formula, symmetry, system, expt., method, cell volume per atom [Å^3/atom]
Ga4N2PAs, I-42m, (110) plane strained biaxially by +1%, -, PET-MAD-S 1.6 (machine-learned potential), 16.2
lanthanum copper silicide LaCuSi, P6_3/mmc, -, volume 21.41 Å³/atom (diffraction), DFT (PBEsol), 20.7
gallium aluminum nitride GaAl5N6, Amm2, -, -, r2SCAN meta-GGA, 9.9
Ruddlesden–Popper Sr3Ti2O7, -, (001) plane strained biaxially by +1%, unstrained Sr3Ti2O7 (I4/mmm): volume 12.92 Å³/atom (diffraction), rigid-ion Morse (force field), 13.3
tantalum vanadium silicide TaVSi4, C222, -, -, DFT-LDA, 13.2
Zn4SSe2Te, Aem2, -, -, DFT (PBE), 24.1
indium gallium aluminum oxide InGa2AlO6, R3, "ε_[0001] = -1%, uniaxial", -, DFT (PBE), 10.3
Mg4ZrN4, P-43m, +1.5% biaxial strain in the (001) plane, -, PET-OMAD-S (machine-learned potential), 13.4